First-principles data

orthorhombic AgNb4C2 [Cmcm]; r²SCAN; mean atomic volume: 14 A^3/atom
monoclinic Zr5Se8 [Cm]; r²SCAN; mean atomic volume: 24 A^3/atom
monoclinic OsAu8Cs8I15Br8 [Cm]; r²SCAN+rVV10; mean atomic volume: 39 A^3/atom
tetragonal Sn3Sr5 [I4/mcm]; r²SCAN; mean atomic volume: 38 A^3/atom [measured: volume 36.60 Å³/atom (diffraction)]
SmGaSb2 [C2221]; r²SCAN+rVV10; mean atomic volume: 26 A^3/atom [measured: volume 25.77 Å³/atom (295 K, diffraction)]
orthorhombic BiSeCl [Pnma]; r²SCAN+rVV10; mean atomic volume: 27 A^3/atom
triclinic MoSn8Ga7F40 [P-1]; r²SCAN; mean atomic volume: 14 A^3/atom
LiDy4S5 [I4/m]; r²SCAN+rVV10; mean atomic volume: 20 A^3/atom